Calculated properties

HSE06 run on Mg2Co10As3P (C2) (remark: doubtful: it relaxed to a cell whose proportions differ from the given one's by over 8%) finished: V/N = 14.6 Å3/atom
optB88-vdW run on TiPtGe2 (Pmc21), +3% uniaxial strain along [010] (remark: doubtful: it relaxed to a cell whose proportions differ from the given one's by over 8%) finished: V/N = 17.3 Å3/atom
rigid-ion Morse (force field) run on hollandite TiO2 finished: V/N = 13.0 Å3/atom; vs expt.: TiO2 (P42/mnm): volume = 10.41 Å³/atom (diffraction)
GFN1-xTB (tight binding) run on Al4 As1 Ga1 P4 (I-4, no. 82) finished: V/N = 21.6 Å3/atom
PBEsol run on B1 Fe1 Y1 (P4/nmm, no. 129), at 4 GPa finished: V/N = 14.7 Å3/atom
PBEsol run on Cd1 Pb1 Se2 (P4/mmm, no. 123) finished: V/N = 23.1 Å3/atom
PBEsol run on Al3 Co1 W2 (R-3m, no. 166), under biaxial strain of -1.5% in the (0001) plane finished: V/N = 13.2 Å3/atom
r²SCAN+D3(BJ) run on Br1 O1 Sb1 (P4/nmm, no. 129) finished: V/N = 19.7 Å3/atom
PBEsol run on Ga1 Li3 N2 (Ia-3, no. 206) finished: V/N = 9.1 Å3/atom; vs expt.: volume = 9.20 Å³/atom (diffraction)
PBEsol run on Mg1 Pb2 Te6 Zn3 (Pmm2, no. 25) finished: V/N = 34.1 Å3/atom
r2SCAN run on Ag1 Al1 Co1 Ti1 (I-4m2, no. 119) finished: V/N = 14.3 Å3/atom
r2SCAN run on Au2 Ti1 (I4/mmm, no. 139), under biaxial strain of -0.75% in the (110) plane finished: V/N = 16.7 Å3/atom; vs expt.: unstrained Au2 Ti1 (I4/mmm): volume = 16.74 Å³/atom (diffraction)
BEEF-vdW run on HfZrCu2Ga2 (P-6m2), -0.5% uniaxial strain along [0001] finished: V/N = 16.7 Å3/atom
PET-OMAD-S (machine-learned potential) run on Ag1 Ca2 Ga4 Pd3 (P-4m2, no. 115), under biaxial strain of +1% in the (001) plane finished: V/N = 18.9 Å3/atom
PBEsol run on Dy2 Pd3 Si4 Zn1 (P-4m2, no. 115) finished: V/N = 16.8 Å3/atom
r²SCAN+rVV10 run on Ag1 C1 N1 O1 (Cmcm, no. 63) finished: V/N = 14.3 Å3/atom